Calculated properties

| formula | space group | system | method | remark | result | measured |
|---|---|---|---|---|---|---|
| Ba$_3$CdO$_4$ | Cmmm | - | DFT-LDA | doubtful | hole mass (harmonic mean over directions) 0.826 m_e | - |
| Cd$_3$Hg$_3$SSe$_5$ | Cm | - | GGA-PBEsol | - | formation energy -0.40 eV per atom | - |
| AlGaNi$_6$Si$_4$ | P6/mmm | - | r²SCAN | - | bulk modulus 175 GPa | - |
| MoTe$_6$W$_2$ | P$\bar{6}$m2 | - | DFT-LDA | - | volume 24.8 Å³ per atom | - |
| C$_6$TiW$_3$Zr$_2$ | P4mm | - | DFT-LDA | - | density of states within about 0.4 eV of the Fermi level 0.384 states/eV per atom | - |
| CGe$_3$Si$_2$ | P3m1 | ε$_{biax}$ = -2% in the (10$\bar{1}$0) plane | r²SCAN | - | density of states within about 0.4 eV of the Fermi level 0.106 states/eV per atom; energy relative to the unstrained cell 10.54 meV/atom; mean in-plane stress, positive in tension -4.723 GPa | - |
| HfTe$_6$VW | P3m1 | - | MS-PBEl | doubtful: it includes the strain energy of another functional's geometry | formation energy -0.31 eV per atom | - |
| CdMg$_4$Pt$_3$ | P4/mmm | - | r²SCAN | - | density 10.01 g/cm³; mean distance to the nearest neighbour 2.757 Å; lattice constant a 4.284 Å; lattice constant c 7.184 Å; mean distance from the Cd site to its 12 nearest neighbours 2.928 Å | - |
| La2W2C3 | C2/m | - | SevenNet-l3i5 (machine-learned potential) | - | lowest optical phonon at the zone centre (negative if imaginary) 93.24 cm⁻¹ | - |
| Hf$_3$Sn | Pm$\bar{3}$m | - | GGA-PBEsol | - | formation energy -0.30 eV per atom | - |
| Mo$_4$N$_4$Nb | I4/m | - | r2SCAN+SOC | - | formation energy -0.50 eV per atom | - |
| Co$_4$Ga$_3$Pb | R$\bar{3}$m | - | GGA-PBEsol | - | elastic constant C33 142.7 GPa; elastic constant C44 39.88 GPa; Poisson's ratio (Hill average) 0.352; longitudinal speed of sound in a polycrystal 4.445 km/s; transverse speed of sound in a polycrystal 2.123 km/s; elastic Debye temperature 301.5 K | - |
| Co$_2$Cu$_7$Sn$_3$ | P3m1 | - | SevenNet-0 (machine-learned potential) | - | lowest optical phonon at the zone centre (negative if imaginary) 23.78 cm⁻¹ | - |
| InIrY | C2/m | - | HSE | without LO-TO splitting | highest zone-center phonon frequency 194 cm⁻¹ | - |
| CoLaPtScZn$_4$ | Amm2 | - | r2SCAN+rVV10 | - | theoretical band gap 0.00 eV | - |
| CoFeNiPt | Pmmm | - | rMS-RPBEl | - | net magnetic moment 1.45 μB per atom | Fe0.25Co0.25Ni0.25Pt0.25 (alloy, Fm-3m): saturation moment per atom = 1.464 μB (magnetization isotherm at 50 K) |
| CaFLiSe | P4/nmm | at the lattice parameters of SrLiSeF | PET-MAD-S 1.6 (machine-learned potential) | - | bulk modulus 34 GPa | - |
| Ce2FeNiN | P4/mmm | - | HSE | - | density of states within about 0.2 eV of the Fermi level 0.887 states/eV per atom; elastic constant C11 195.4 GPa; elastic constant C12 88.51 GPa; elastic constant C13 97.45 GPa; elastic constant C33 340.6 GPa; elastic constant C44 -1.87 GPa | - |
| V2CrCu | P4/mmm | - | r²SCAN | - | density of states within about 0.2 eV of the Fermi level 0.949 states/eV per atom; mean Fermi velocity 2.483 10⁵ m/s; shear modulus (Hill average) 73.00 GPa; Young's modulus (Hill average) 196.4 GPa; elastic constant C11 328.1 GPa; elastic constant C12 124.1 GPa | - |
| MgZnSSe | Pm | +0.8% biaxial strain in the (001) plane | PET-MAD-S 1.6+D3(BJ) (machine-learned potential) | - | volume 22.5 Å³ per atom | - |
| F$_2$HgMn | C2/m | ε$_{biax}$ = +3% in the (001) plane | GGA-PBEsol | - | net magnetic moment 0.00 μB per atom | - |
| Cl$_6$InTl | R$\bar{3}$ | - | GGA-PBEsol | - | elastic constant C33 51.20 GPa; elastic constant C44 19.83 GPa; Poisson's ratio (Hill average) 0.256; longitudinal speed of sound in a polycrystal 3.175 km/s; transverse speed of sound in a polycrystal 1.818 km/s; elastic Debye temperature 205.4 K | - |
| Sn2WMoS8 | P3m1 | -1% uniaxial strain along [1-100] | MACE-MPA-0+D3(BJ) (machine-learned potential) | - | volume 19.3 Å³ per atom | - |
| MgMn2Pt9 | P4/mmm | - | SOGGA | - | density of states within about 0.4 eV of the Fermi level 0.772 states/eV per atom; spin polarisation near the Fermi level 22.37 %; largest spin moment on one atom 3.613 μB | - |
| B$_2$CoFe | Amm2 | - | GGA-PBEsol | - | lattice constant a 3.002 Å; lattice constant b 2.810 Å; lattice constant c 7.234 Å; density 7.421 g/cm³; mean distance to the nearest neighbour 1.957 Å | - |
| Ge$_2$NbRu$_4$Si$_2$Zr$_2$ | Immm | - | GGA-PBEsol | - | density of states within about 0.4 eV of the Fermi level 0.576 states/eV per atom; shear modulus (Hill average) 90.05 GPa; Young's modulus (Hill average) 235.7 GPa; Poisson's ratio (Hill average) 0.309; longitudinal speed of sound in a polycrystal 6.150 km/s; transverse speed of sound in a polycrystal 3.235 km/s | - |
| Mo$_4$Ta$_2$Ti | C2/m | - | PET-OMAD-S (machine-learned potential) | - | volume 16.0 Å³ per atom | - |
| CrN$_2$TiW$_2$ | P4mm | - | HSE | doubtful: it includes the strain energy of another functional's geometry | formation energy -0.52 eV per atom | - |
| As$_3$BiPd$_4$Sr$_2$ | P$\bar{4}$m2 | - | DFT-LDA | doubtful: it includes the strain energy of another functional's geometry | formation energy -0.71 eV per atom | - |
| Cl$_6$CrRbV | P$\bar{3}$1c | ε$_{biax}$ = +1.5% in the (0001) plane | GGA-PBEsol | - | volume 27.6 Å³ per atom | - |
| Ba$_2$Ge$_3$H$_3$In$_3$Sr | R3 | - | GGA-PBEsol | - | onset of strong absorption (10 per μm) 1.201 eV; reflectance at 589 nm 50.81 %; refractive index at 589 nm 4.573; extinction coefficient at 589 nm 2.475; refractive index at 193 nm 0.792; extinction coefficient at 193 nm 1.736 | - |
| CoGe2F6 | P-1 | - | rev-vdW-DF2 | - | largest spin moment on one atom 2.679 μB | - |